How well do first-principles methods describe Sc2Ni2Sn (P4/mbm)?

Lattice constant a
- calculated, DFT (PBEsol): 7.008 Å
- calculated, DFT-LDA: 6.992 Å
- calculated, DFT (PBE): 7.115 Å
- experiment: 7.093 Å (diffraction)

Volume
- calculated, SevenNet-0 (machine-learned potential): 17.15 Å³/atom
- calculated, SevenNet-l3i5 (machine-learned potential): 17.12 Å³/atom
- calculated, BEEF-vdW: 17.33 Å³/atom
- calculated, r2SCAN+rVV10: 16.64 Å³/atom
- calculated, PET-MAD-S 1.6 (machine-learned potential): 16.82 Å³/atom
- calculated, PET-OMat-S (machine-learned potential): 17.08 Å³/atom
- calculated, DFT-LDA: 15.85 Å³/atom
- calculated, DFT (PBE): 17.23 Å³/atom
- calculated, MACE-MPA-0 (machine-learned potential): 17.13 Å³/atom
- calculated, PET-OMAD-S (machine-learned potential): 16.42 Å³/atom
- calculated, DFT (PBEsol): 16.44 Å³/atom
- calculated, DFT (r2SCAN): 16.82 Å³/atom
- experiment: 17.00 Å³/atom (diffraction)

Lattice constant c
- calculated, DFT (PBE): 3.403 Å
- calculated, DFT (PBEsol): 3.356 Å
- calculated, DFT-LDA: 3.247 Å
- experiment: 3.38 Å (diffraction)